| crystal | symmetry | case | theory | remark | electron affinity [eV] | expt. |
|---|---|---|---|---|---|---|
| SnHfO₃ | - | sheet | PBE0@PBE | - | 1.1 | - |
| rutile-type MgH₂ | - | (001) slab, 18.0 Å film | HSE06 | - | 1.6 | - |
| trigonal ScCuS₂ | P3m1, no. 156 | (11-20) slab, 3.8 Å film | GGA-PBE | - | 3.7 | - |
| 2H-CdI₂ | - | sheet, 2 layers | PBE+D3(BJ) | - | 3.9 | - |
| orthorhombic ZnBi | Pbca, no. 61 | (001) slab, 8.3 Å film | GGA-PBEsol | - | 4.0 | - |
| In3PAsSb | Imm2 | (100) surface, 4.4 Å film | revPBE+D3(BJ) | - | 3.4 | - |
| NaCl-type RbH | - | (110) slab, 6.3 Å film | revPBE+D3(BJ) | - | 0.5 | - |
| ZrSn₂S₆ | - | neutral vacancy on the tin sublattice in a sheet, 27-atom cell | PBE0@PBE | doubtful | 4.5 | - |
| InGaZnO4 | R3m | (11-20) surface, 5.0 Å film | revPBE+D3 | - | 4.3 | - |
| alpha-quartz SiO2 | P3221 | (0001) surface, 9.1 Å film | HSE06@PBE | - | 4.1 | SiO2 (amorphous): electron affinity = 0.9 eV (298 K) |
| InGaP2 | Pmn21 | (100) surface, 8.1 Å film | HSE06@PBE | - | 3.5 | - |
| HfSn3S8 | C2/m | sheet, 2 layers | r2SCAN+D3(BJ) | - | 5.7 | - |
| GaSe | - | sheet | GGA-PBE | - | 3.7 | - |
| BN | - | silicon substituting for boron in a sheet, 1 in 16 | GGA-PBEsol | - | 3.0 | - |
| theta-Al₂O₃ | - | (100) slab, 11.6 Å film | HSE06@PBE | - | 2.2 | Al2O3 (phase not stated): electron affinity = 1.92 eV |
| epsilon-GaTe | P-6m2, no. 187 | sheet, 1 layer | PBE+D3(BJ) | - | 3.8 | - |
| monoclinic PtPdSe₄ | P2₁/c, no. 14 | (001) slab, 8.9 Å film | GGA-PBE | - | 4.4 | - |
| wurtzite InSb | - | (10-10) slab, 8.0 Å film | HSE06 | - | 3.7 | InSb (F-43m): electron affinity = 4.59 eV (300 K) |
| rutile-type ZrO₂ | - | (001) slab, 8.1 Å film | LDA | - | 2.5 | ZrO2 (phase not stated): electron affinity = 2.07 eV |
| 4H-SnS₂ | P6₃mc, no. 186 | sheet, 4 layers | TPSS | - | 5.3 | SnS2 (P-3m1): electron affinity = 4.24 eV |
| alpha-SnSe | - | sheet, 2 layers | rev-vdW-DF2 | - | 3.7 | SnSe (orthorhombic (GeS-type, Pnma)): electron affinity = 4.03 eV ((100) face, photoemission plus optical absorption) |
| hexagonal Ge₃Si | P6₃mc, no. 186 | (10-10) slab, 6.9 Å film, hydrogen-capped | HSE06@PBE | - | 3.2 | - |
| LiAlO2 | P41212 | (001) surface, 9.4 Å film | GGA-PBE | - | 2.4 | - |
| trigonal InAlAsSb | P3m1, no. 156 | (11-20) slab, 6.5 Å film | GGA-PBE | - | 4.3 | - |
| orthorhombic PdSeS | Pca2₁, no. 29 | (010) slab, 5.7 Å film | optB88-vdW | - | 4.6 | - |
| 2H-AlP | - | (11-20) slab, 9.7 Å film | HSE06@PBE | - | 3.6 | - |
| BiSb₃Te₆ | - | neutral vacancy on the tellurium sublattice (site 4 of 6) in a sheet, 20-atom cell | GGA-PBEsol | - | 4.4 | - |
| MgZnO₂ | - | (110) film, about 8 Å thick ({100} on the underlying cubic axes) | PBE0@PBE | - | 2.5 | - |
| monoclinic ZnP₂O₆ | C2/c, no. 15 | (001) slab, 7.1 Å film | GGA-PBE | - | 4.9 | - |
| BAlN₂ | - | (11-20) film, about 9 Å thick (on the ordered crystal's own axes), with Sb for the outermost Al | LDA | - | 2.2 | - |
| rhombohedral CdSnTe₃ | R3m, no. 160 | (11-20) slab, 4.4 Å film | GGA-PBE | - | 3.9 | - |
| trigonal InGaSe₂ | P-3m1, no. 164 | sheet, 3 layers | r2SCAN+D3(BJ) | doubtful | 4.5 | - |